Q: What does GGA-PBE give for GeCO4 [No. 5]?
A: The volume per atom is 14.5 Å^3/atom.

Q: What does DFT-LDA give for CdHgSSe [No. 25]?
A: The volume per atom is 26.1 Å^3/atom.

Task: estimate the MACE-MPA-0 (machine-learned potential) result for AlB2N3 [No. 36] (biaxially strained by +0.8% in the (010) plane).
Answer: volume per atom 7.4 Å^3/atom

As measured, ZnS (10-layer polytype, P63mc) has a volume of 19.76 Å³/atom (diffraction).
Task: estimate the DFT-LDA result for ZnS (zinc monosulfide) [No. 194].
Answer: volume per atom 15.5 Å^3/atom

Q: What does PET-OMat-S (machine-learned potential) give for YSc2InN4 [I-4m2]?
A: The volume per atom is 12.8 Å^3/atom.

Task: estimate the MACE-MPA-0+D3(BJ) (machine-learned potential) result for Sr3O2Se [P-3m1].
Answer: volume per atom 21.1 Å^3/atom

Q: What does RPBE give for Co2AgSn [No. 225] (remark: not the ground state)?
A: The volume per atom is 15.3 Å^3/atom.

Q: What does GGA-PBE give for K2PtC2 [No. 164] (ε_[11-20] = +2%, uniaxial)?
A: The volume per atom is 24.8 Å^3/atom.

Q: What does GGA-PBEsol give for TaWMoC3 [P3m1]?
A: The volume per atom is 10.4 Å^3/atom.

Task: estimate the GFN1-xTB (tight binding) result for SnSi7 [No. 146].
Answer: volume per atom 20.5 Å^3/atom

When unstrained FeSe (P4/nmm) is measured, the volume is 19.65 Å³/atom (293 K, diffraction).
Task: estimate the rev-vdW-DF2 result for FeSe [P4/nmm] (-1% biaxial strain in the (001) plane) (remark: doubtful).
Answer: volume per atom 18.0 Å^3/atom

Task: estimate the r²SCAN result for Sc4GaN5 [No. 139].
Answer: volume per atom 11.0 Å^3/atom